Calculations on Sr₂CdSb₂ (Cmc2₁) with r²SCAN yield a cell volume per atom of 34.1 Å³/atom.
In experiments on AgGaS2 (I-42d), the volume is 21.15 Å³/atom (diffraction). With GGA-PBEsol, we obtain for AgGaS₂ (Fdd2) (remark: doubtful: it relaxed to a cell whose proportions differ from the given one's by over 8%) a cell volume per atom of 20.9 Å³/atom.
Calculations on Ba₃Ag₅ (Cmcm) with MACE-MPA-0 (machine-learned potential) yield a cell volume per atom of 32.7 Å³/atom.
Calculations on LaScH2I4 (C2/m) with rVV10 yield a cell volume per atom of 27.2 Å³/atom.
Calculations on Al₂InGaTeSeS₂ (Pm) with AM05 yield a cell volume per atom of 27.8 Å³/atom.
Calculations on Sc₂AlN₃ (P2₁/m) with PET-MAD-S 1.6 (machine-learned potential) yield a cell volume per atom of 10.3 Å³/atom.
With HSE06, we obtain for InAl2P2As (Imm2) a cell volume per atom of 22.9 Å³/atom.
Calculations on HfNb₂Ga₂ (P4/mbm) with PET-OMAD-S (machine-learned potential) yield a cell volume per atom of 17.1 Å³/atom.
Calculations on Zr₂TiPt₉ (P-3m1) with r²SCAN yield a cell volume per atom of 15.9 Å³/atom.
With r²SCAN, we obtain for VPd₇ (I4/mmm) a cell volume per atom of 14.6 Å³/atom.
With r2SCAN+D3(BJ), we obtain for InAl₂Ga₃Se₅S (Cm) a cell volume per atom of 24.9 Å³/atom.
In experiments on CdGeO3 (C2/c), the volume is 12.98 Å³/atom (diffraction). With r²SCAN, we obtain for CdGeO₃ (C2/c) a cell volume per atom of 13.0 Å³/atom.
With r²SCAN, we obtain for TaMo2C2 (C2/m) a cell volume per atom of 12.0 Å³/atom.
Calculations on Ti₃AlC (R-3m) with r²SCAN yield a cell volume per atom of 14.5 Å³/atom.
With PET-MAD-S 1.6 (machine-learned potential), we obtain for Fr₆H₂Br₃F (Cm) a cell volume per atom of 39.8 Å³/atom.
Calculations on MgHgTe₂ (Pmn2₁) with PET-MAD-S 1.6 (machine-learned potential) yield a cell volume per atom of 34.6 Å³/atom.
Calculations on LaPd4Pt2Sb (P-4m2) with r²SCAN yield a cell volume per atom of 17.5 Å³/atom.
Calculations on Hf3Ti3Si4 (Amm2) with r²SCAN yield a cell volume per atom of 16.5 Å³/atom.
Calculations on W₆Si₃CN₂ (P2) with r²SCAN yield a cell volume per atom of 12.9 Å³/atom.
Calculations on Ga2S2Te (I41md) with SG4 yield a cell volume per atom of 24.9 Å³/atom.
Calculations on NbPdSi (P-62m) with GGA-PBEsol yield a cell volume per atom of 14.9 Å³/atom.
In experiments on TiO2 (I41/amd), the volume is 11.17 Å³/atom (diffraction). Calculations on anatase (TiO₂) with HSE06 yield a cell volume per atom of 11.3 Å³/atom.
Experiment gives ScCo2Sn (Fm-3m) a volume of 14.81 Å³/atom (diffraction). With r²SCAN, we obtain for ScCo₂Sn (P4/mmm) a cell volume per atom of 15.0 Å³/atom.
With GGA-PBEsol, we obtain for FeCo₂B₄ (Immm) a cell volume per atom of 7.4 Å³/atom.